crystal; symmetry; case; measured; theory; remark; result
LiPd2Sn; -; (110)-oriented film, approximately 9 Å thick; -; AM05; -; workfunction 4.06 eV
ordered TiNCl0.5Br0.5; R3m; atomically thin sheet, 1-layer slab; -; LDA; -; cleaving energy 0.22 J/m²
InScAl2O6; P2_1/c; -; -; r2SCAN; -; V/N 10.9 A^3/atom
alpha-Si3N4; P31c; S substituting for N (site 3 of 4), 1 in 16; undoped Si3N4 (P31c): optical gap 5.6 eV (powder, diffuse reflectance edge); PBEsol; -; "calculated largest gap near EF 2.389 eV; calculated energy separation between the highest filled and lowest empty states 0.409 eV"
MoSi2-type Cr2Al(110) slab; -; 4.1 Å thick film; -; PBEsol; doubtful; density of states N(E) averaged over approximately EF ± 0.2 eV 0.969 states/eV per atom
TaCd3; P4/mmm; Ti-on-Ta substitution (Ti(Ta)), +0.5% biaxial strain in the (001) plane, 1/8 doping; -; WC; doubtful: it includes the strain energy of another functional's geometry; substitution energy -1.06 eV
t-ZrO2(101) slab; -; 11.8 Å thick film; ZrO2 (tetragonal, P42/nmc): smallest direct gap 5.87 eV (film, nanostructure, 5 nm layers in Al2O3 nanolaminate, Al2O3 absorption subtracted, optical transmission and reflection); PBE; -; calculated minimum direct band gap 3.805 eV
Ge6Si; C2/m; (001) surface, 9.2 Å film, hydrogen-capped; -; r²SCAN+rVV10; -; E_vac − E_VBM 4.54 eV